| Crystal | Space group | Case | Functional | Remark | Result | experiment |
|---|---|---|---|---|---|---|
| Ba₂MgCu | No. 160 | - | LDA | doubtful: it includes the strain energy of another functional's geometry | E_f 0.1 eV per atom | - |
| SrGa₂P₂ | No. 166 | - | HSE06 | - | calculated band gap 0.6 eV | - |
| Cd2Zn2SSe3 | P3m1 | - | r2SCAN+D3(BJ) | without LO-TO splitting | highest optical phonon frequency at Γ 318 1/cm | - |
| TaNb₂Mn | No. 71 | - | r2SCAN | - | unit-cell edge length a 3.167 angstrom; lattice parameter b 4.426 angstrom; c 9.197 angstrom; density 10.86 g/cc; mean nearest-neighbor separation 2.700 angstrom | - |
| YGa3N4 | Pmm2 | - | HSE06 | - | calculated minimum direct band gap 2.865 eV | - |
| Pd₅Ge | No. 12 | at the lattice parameters of Cu₅Ge | PBEsol | without LO-TO splitting | highest optical phonon frequency at Γ 348 1/cm | - |
| PtPb₃SeTe₃ | No. 160 | - | GFN1-xTB (tight binding) | doubtful: it relaxed to a cell whose proportions differ from the given one's by over 8% | elastic stiffness c11 108.5 GPa; elastic stiffness c12 106.3 GPa; elastic stiffness c13 88.69 GPa; elastic stiffness c33 121.3 GPa; elastic stiffness c44 -13.87 GPa | - |
| YInSSe | No. 160 | - | PBEsol | - | elastic stiffness c13 23.96 GPa; elastic stiffness c33 66.74 GPa; elastic stiffness c44 15.43 GPa; polycrystalline Poisson's ratio ν (Hill average) 0.284; longitudinal wave speed c_L in a polycrystal 3.579 km/s; v_t (polycrystal) 1.966 km/s | - |
| 2H-tin disulfide | - | uniaxial ε_[11̄00] = -3%, ε_⊥ = 0 | r2SCAN+D3(BJ) | - | mean nearest-neighbor separation 2.531 angstrom; minimum first-shell coordination distance d_min of S 2.531 angstrom; maximum first-shell bond length around sulfur 2.564 angstrom | - |
| LiAg₃TiSeS₃ | No. 160 | - | SevenNet-0+D3(BJ) (machine-learned potential) | - | highest phonon frequency at q = 0 for the cell used in the calculation 350.4 1/cm | - |
| Ga₃BN₂P₂ | No. 115 | at the lattice parameters of Al₃BN₂P₂ | PBEsol | without LO-TO splitting | highest optical phonon frequency at Γ 735 1/cm | - |
| Pt3Se2 | R32 | - | PBEsol | - | lowest zone-center optical phonon frequency (negative if imaginary) 100.6 1/cm | - |
| SrBe2P2 | I4/mmm | - | TM | - | hole effective mass (harmonic mean over directions) 0.207 m0 | - |
| ordered AlP₀.₂₅As₀.₇₅ | No. 25 | -3% axial strain in the [001] direction | LDA | - | volume per atom 22 Å3/atom | - |
| PtS | P42/m | -1.5% biaxial strain in the (001) plane | r2SCAN | - | lowest zone-center optical phonon frequency (negative if imaginary) 80.38 1/cm | - |
| SnPtS₂TeSe | No. 12 | +1.2% axial strain in the [010] direction | rVV10 | without LO-TO splitting | highest optical phonon frequency at Γ 280 1/cm | - |
| ordered Na₀.₅Li₀.₅SnF₃ | No. 146 | - | HISS+SOC | doubtful | bulk modulus B 19 GPa | - |
| Au4ZrS4 | I-42m | - | PBEsol | - | elastic stiffness c11 117.2 GPa; elastic stiffness c12 56.32 GPa; elastic stiffness c13 56.59 GPa; elastic stiffness c33 74.37 GPa; elastic stiffness c44 -3.72 GPa | - |
| La₄SiSeS₂ | No. 10 | - | optB88-vdW | doubtful: it includes the strain energy of another functional's geometry | E_f -1.9 eV per atom | - |
| ordered Mg₀.₈Zn₀.₂S₀.₂Se₀.₈ | No. 160 | - | PBEsol | - | lowest zone-center optical phonon frequency (negative if imaginary) 31.78 1/cm; orientationally averaged electronic relative permittivity ε_r,∞ 5.124; mean long-wavelength refractive index 2.264 | - |
| In₂AsN | No. 123 | - | LDA | - | volume per atom 18 Å3/atom | - |
| zinc-blende mercury telluride | - | +2.4% equibiaxial strain in (001) | LAK | - | volume per atom 39 Å3/atom | unstrained HgTe (F-43m): volume 33.70 Å³/atom (diffraction) |
| Mg2AgAlS4 | I-42m | - | v2-sregTM | - | conduction-band effective mass 0.26 m0 | - |
| ZrAgPdAu | No. 47 | - | MACE-MPA-0 (machine-learned potential) | - | volume per atom 18 Å3/atom | - |
| Ba₂LaNbO₆ | No. 148 | - | r2SCAN | - | volume per atom 16 Å3/atom | Ba2LaNbO6 (C2/m): volume 15.61 Å³/atom (300 K, diffraction) |
| Ir₇Rh | No. 225 | - | LDA | doubtful: it includes the strain energy of another functional's geometry | E_f 0.0 eV per atom | - |
| Nb₂MoPt | No. 225 | - | r2SCAN | - | DOS near E_F (about ±0.2 eV) 1.191 states/eV per atom; average band velocity magnitude at E_F 3.493 10⁵ m/s; polarization-averaged intraband plasma energy 5.561 eV; directionally averaged resistivity–mean free path product 6.680 10⁻¹⁶ Ω m² | - |
| HfRu₂Si | No. 225 | - | r2SCAN | - | bulk modulus B 250 GPa | - |
| CsRbGeBr4 | I4mm | +1% biaxial strain in the (110) plane | evGW0@r2SCAN | - | calculated minimum direct band gap 2.463 eV | - |
| Zr₄PdAu | No. 97 | - | MS-B86bl | - | DOS near E_F (about ±0.2 eV) 1.041 states/eV per atom | - |
| Ca2CuO3 | Immm | +0.5% uniaxial strain along [001] | PBEsol | - | volume per atom 12 Å3/atom | unstrained Ca2CuO3 (Immm): volume 12.56 Å³/atom (diffraction) |
| ordered Hg₀.₈Mg₀.₂S₀.₈Se₀.₂ | No. 160 | - | mBEEF | doubtful: the gap is so narrow that the bands may be inverted | hole effective mass (harmonic mean over directions) 0.123 m0 | - |